We ran PBEsol on NbSi7C8 (P3m1, trigonal) and found that its lattice constant a is 3.103 Å, its lattice constant c is 20.70 Å, its density is 3.710 g/cm³, its mean distance to the nearest neighbour is 1.901 Å, its shortest distance from Si to its first shell of neighbours is 1.881 Å and its longest distance from Si to its first shell of neighbours is 1.909 Å.
When the ruthenium cobalt nickel silicide RuCoNiSi6 (P3m1, trigonal) is calculated with r2SCAN, the density of states within about 0.2 eV of the Fermi level is 0.310 states/eV per atom.
When LiHV2O6 (R3) is calculated with PBEsol (remark: doubtful), the mean electron effective mass is 2.24 m_e.
When As2OTe2 (P4/nmm, tetragonal) (pressurized to 2 GPa) is calculated with PBE+D3(BJ) (remark: doubtful), the density of states within about 0.2 eV of the Fermi level is 0.142 states/eV per atom.
We ran GFN1-xTB (tight binding) on 4H-silicon carbide (biaxially strained by -1.6% in the (0001) plane) and found that its hole mass (harmonic mean over directions) is 1.033 m_e, its energy relative to the unstrained cell is 9.107 meV/atom and its mean in-plane stress, positive in tension is -8.280 GPa. Experiment gives unstrained SiC (4H, P63mc) a hole mass of 1 m_e (300 K).
We ran HSE06@PBE on Ga2Al2AsN3 (Fmm2) and found that its calculated band gap is 1.37 eV.
When GeSi5N8 (Pm, monoclinic) (under uniaxial strain of -3% in the [010] direction) is calculated with PBE, the lattice constant a is 7.761 Å, the lattice constant b is 2.866 Å, the lattice constant c is 7.785 Å, the density is 3.593 g/cm³, the mean distance to the nearest neighbour is 1.738 Å and the shortest distance from N to its first shell of neighbours is 1.720 Å.
We ran PBE on hexagonal Mg2Ni (P6222) (+1.2% biaxial strain in the (11-20) plane) and found that its volume is 17.4 Å³/atom. In experiments on unstrained Mg2Ni (P6222), the volume is 17.25 Å³/atom (diffraction).
We ran PET-OMAD-S+D3(BJ) (machine-learned potential) on ε-indium monoselenide (P-6m2, hexagonal) (biaxially strained by -2.4% in the (0001) plane) and found that its volume is 26.4 Å³/atom.
We ran r2SCAN on intermetallic RuPt (P4/mmm, tetragonal) (biaxially strained by +0.8% in the (001) plane) and found that its lattice constant a is 2.736 Å, its lattice constant c is 3.875 Å, its density is 16.95 g/cm³, its mean distance to the nearest neighbour is 2.736 Å, its shortest distance from Pt to its first shell of neighbours is 2.736 Å and its longest distance from Pt to its first shell of neighbours is 2.738 Å.
We ran LDA on CuGeO2 (P4/nmm, tetragonal) (using the SnGeO2 cell parameters) and found that its density of states within about 0.2 eV of the Fermi level is 0.254 states/eV per atom.
When a two-dimensional structure of Sc2BiSbSe4Te2 is calculated with PBEsol, the mean electron effective mass is 0.16 m_e.
When LaAu3SiAl (P2/m) (on the lattice of LaAu3GaAl) is calculated with RPBE, the density of states within about 0.2 eV of the Fermi level is 0.391 states/eV per atom.
When the indium gallium aluminum nitride InGaAl2N4 (P3m1, trigonal) is calculated with HSE03, the calculated smallest direct gap is 2.057 eV.
When CdHgSSe (P3m1, trigonal) (under uniaxial strain of +1.6% in the [0001] direction) is calculated with r2SCAN (remark: without LO-TO splitting), the highest zone-center phonon frequency is 251 cm-1.
We ran SevenNet-l3i5+D3(BJ) (machine-learned potential) on Sn4S7Se (Pm, monoclinic) (under uniaxial strain of +1.5% in the [100] direction) and found that its volume is 23.5 Å³/atom.
We ran PBEsol on monoclinic gallium oxide (biaxially strained by -0.75% in the (010) plane) and found that its lattice constant a is 12.19 Å, its lattice constant b is 3.064 Å, its lattice constant c is 5.770 Å, its density is 5.947 g/cm³, its mean distance to the nearest neighbour is 1.861 Å and its shortest distance from Ga to its first shell of neighbours is 1.832 Å. Measurements on Ga2O3 (C2/m) find a = 4.982, c = 13.433 Å (298 K, on the paper's own axes). Measurements on unstrained Ga2O3 (β, C2/m) find a density of 5.94 g/cm³.
We ran MACE-MPA-0 (machine-learned potential) on CuGaS2 (copper gallium sulfide) (P3m1, trigonal) and found that its volume is 19.3 Å³/atom. Experiment gives CuGaS2 (I-42d) a volume of 18.75 Å³/atom (diffraction).
We ran r2SCAN on intermetallic CaCu5 (P6/mmm, hexagonal) and found that its volume is 14.8 Å³/atom.
We ran MACE-MPA-0 (machine-learned potential) on intermetallic Cu5Pt3Ni2 (P2/m, monoclinic) and found that its lowest optical phonon at the zone centre (negative if imaginary) is 56.72 cm⁻¹.
When orthorhombic magnesium germanium nitride (Pna21, orthorhombic) is calculated with HSE06@PBE, the calculated smallest direct gap is 4.287 eV. When MgGeN2 (Pna21) is measured, the band gap is 4.28 eV (film, optical transmittance).
We ran MACE-MPA-0 (machine-learned potential) on HfTaCSi (P4/mmm, tetragonal) and found that its elastic constant C44 is 70.74 GPa, its Poisson's ratio (Hill average) is 0.263, its longitudinal speed of sound in a polycrystal is 5.401 km/s, its transverse speed of sound in a polycrystal is 3.062 km/s and its elastic Debye temperature is 412.7 K.
When the thallium gold oxide TlAu3O2 (P-3m1, trigonal) is calculated with PBE, the formation energy is -0.13 eV/atom.
We ran r2SCAN on intermetallic FeCo3PtNi3 (P-4m2, tetragonal) (remark: doubtful: it includes the strain energy of another functional's geometry) and found that its formation energy is -0.07 eV/atom.